Calculated properties

Task: estimate the SevenNet-0 (machine-learned potential) result for InAl₂PAs₂ (I4̄m2, tetragonal) (P = 2 GPa).
Answer: volume 23.6 Å³ per atom

Q: What does MACE-MPA-0 (machine-learned potential) give for Pt₄SiGe₃ (Pm, monoclinic)?
A: The volume is 16.4 Å³ per atom.

Task: estimate the optB88-vdW result for Rh (Fm3̄m, cubic).
Answer: volume 14.3 Å³ per atom
As measured, Rh (Fm-3m) has a volume of 13.75 Å³/atom (diffraction).

Q: What does GGA-PBEsol give for CdIn (Pmmn, orthorhombic) (-1.5% (001) biaxial strain)?
A: The volume is 22.8 Å³ per atom.

Q: What does DFT-LDA give for SnSi₅ (P3m1, trigonal) (-1% (0001) biaxial strain)?
A: The volume is 21.4 Å³ per atom.

Task: estimate the r2SCAN meta-GGA result for NiIn₂O₄ (I4/mmm, tetragonal).
Answer: volume 11.5 Å³ per atom

Q: What does PET-OMat-S (machine-learned potential) give for Ti₂Mo₂CN (Imm2, orthorhombic) (+0.8% (100) biaxial strain)?
A: The volume is 12.8 Å³ per atom.

Task: estimate the PW91 result for corundum-type In2O3 (R-3c) (+3.6% biaxial strain in the (0001) plane).
Answer: volume 13.6 Å³ per atom
In experiments on unstrained In2O3 (R-3c), the volume is 12.61 Å³/atom (diffraction).

Q: What does DFT-LDA give for InGaN₂ (P3m1, trigonal) (+0.75% (0001) biaxial strain)?
A: The volume is 13.2 Å³ per atom.

Task: estimate the GGA-PBE result for Ga3Al3NAs5 (Pmm2).
Answer: volume 21.3 Å³ per atom

Task: estimate the PET-MAD-S 1.6 (machine-learned potential) result for Ge₅Si (P3m1, trigonal).
Answer: volume 22.4 Å³ per atom

Q: What does MACE-MPA-0 (machine-learned potential) give for Ru₂CoNiSi₈ (R3m, rhombohedral) (P = 4 GPa)?
A: The volume is 13.8 Å³ per atom.